Simulation summary

## GeO₂ (space group Fddd)
HSE06 hybrid DFT results
calculated direct band gap: 5.20 eV
mass density: 4.31 g/cm^3
decomposition energy ΔEd (compound minus competing phases): 52 meV atom⁻¹
experiment: GeO2 (rutile, P42/mnm): band gap = 4.68 eV (10 K, optical absorption); GeO2 (tetragonal, P42/mnm): density = 6.239 g/cm³ (298 K)

## RbLiO (space group P63/mmc)
HSE06 hybrid DFT results
calculated direct band gap: 3.84 eV
calculated band gap with SOC: 3.83 eV
mass density: 3.92 g/cm^3
decomposition energy ΔEd (compound minus competing phases): 130 meV atom⁻¹

## beta-Bi₂O₃
HSE06 hybrid DFT results
calculated direct band gap: 2.68 eV
calculated band gap with SOC: 2.49 eV
experiment: band gap = 2.58 eV (β, tetragonal)

## MgHgTe₂ (space group R3m)
HSE06 hybrid DFT results
calculated direct band gap: 1.03 eV
calculated band gap with SOC: 0.73 eV

## Ca₂HfO₄ (space group Pbam)
HSE06 hybrid DFT results
calculated direct band gap: 5.48 eV
mass density: 5.82 g/cm^3
decomposition energy ΔEd (compound minus competing phases): 0 meV atom⁻¹

## FeAs3 (space group C2/c)
r2SCAN meta-GGA results
calculated direct band gap: 0.44 eV

## RhBO₃ (space group P-62c)
HSE06 hybrid DFT results
calculated direct band gap: 3.06 eV

## GaCrSiO₅ (space group Pnma)
HSE06 hybrid DFT results
calculated direct band gap: 4.98 eV

## SrY₂O₄ (space group R3m)
HSEsol results
calculated direct band gap: 5.26 eV
calculated band gap with SOC: 5.13 eV
mass density: 4.83 g/cm^3
decomposition energy ΔEd (compound minus competing phases): 99 meV atom⁻¹
experiment: SrY2O4 (Pnma): band gap = 6.1 eV (vacuum-ultraviolet reflectance), density = 5.28 g/cm³ (polycrystal, 298 K, 98.8% dense, geometric measurement)

## MgCdPN₃ (space group Pna2₁)
HSE06 hybrid DFT results
calculated direct band gap: 3.67 eV
calculated band gap with SOC: 3.00 eV

## GdBiO₃ (space group R-3)
HSE06 hybrid DFT results
calculated direct band gap: 3.89 eV
calculated band gap with SOC: 3.68 eV
experiment: GdBiO3 (fluorite-type cubic, Fm-3m): band gap = 2.25 eV (powder, UV-Vis diffuse reflectance)

## NaAgSc2O4 (space group P63/mmc)
HSE06 hybrid DFT results
calculated direct band gap: 4.47 eV

## MgZn₃O₄ (space group P-43m)
HSE06 hybrid DFT results
calculated direct band gap: 3.06 eV
experiment: MgZn3O4 (alloy, P63mc): band gap = 3.83 eV (film, optical absorption)

## Ba₂SmSbO₆ (space group Fm-3m)
HSE06 hybrid DFT results
remark: 4f levels left out
calculated direct band gap: 5.71 eV

## AlGeP (space group P3m1)
HSE06 hybrid DFT results
calculated direct band gap: 1.78 eV
calculated band gap with SOC: 1.17 eV

## CdSn₄Se₅ (space group P3m1)
HSE06 hybrid DFT results
calculated direct band gap: 0.68 eV
calculated band gap with SOC: 0.55 eV

## Sr₃(BO₃)₂ (space group R-3c)
HSE06 hybrid DFT results
calculated direct band gap: 6.22 eV
mass density: 4.22 g/cm^3
decomposition energy ΔEd (compound minus competing phases): -72 meV atom⁻¹

## Sr4Al6O13 (space group I-43m)
HSE06 hybrid DFT results
calculated direct band gap: 4.96 eV

## MgMo₃Se₄ (space group P1)
HSE06 hybrid DFT results
calculated direct band gap: 1.89 eV
calculated band gap with SOC: 1.75 eV

## NaBaSnSbO₆ (space group F-43m)
HSE06 hybrid DFT results
calculated direct band gap: 1.86 eV
mass density: 6.35 g/cm^3
decomposition energy ΔEd (compound minus competing phases): 79 meV atom⁻¹

## GaAl₃N₄ (space group P6₃mc)
HSE06 hybrid DFT results
calculated direct band gap: 4.94 eV
calculated band gap with SOC: 4.94 eV
experiment: Al0.75Ga0.25N (alloy, wurtzite, P63mc): band gap = 5.25 eV (film, 300 K, deep-UV photoluminescence); GaAl3N4 (alloy, P63mc): band gap = 5.2 eV (film, doped, 295 K, photoluminescence)

## PbPdO₃ (space group R-3)
HSE06+D3 results
calculated direct band gap: 2.66 eV
calculated band gap with SOC: 2.03 eV
mass density: 8.04 g/cm^3
decomposition energy ΔEd (compound minus competing phases): 116 meV atom⁻¹

## Ag₂Al₂TeS₃ (space group C2)
HSE06 hybrid DFT results
calculated direct band gap: 2.66 eV
calculated band gap with SOC: 2.55 eV

## SrCuScS₃ (space group Cmcm)
HSE06 hybrid DFT results
calculated direct band gap: 2.13 eV
calculated band gap with SOC: 1.88 eV
experiment: band gap = 2.24 eV (powder, diffuse reflectance)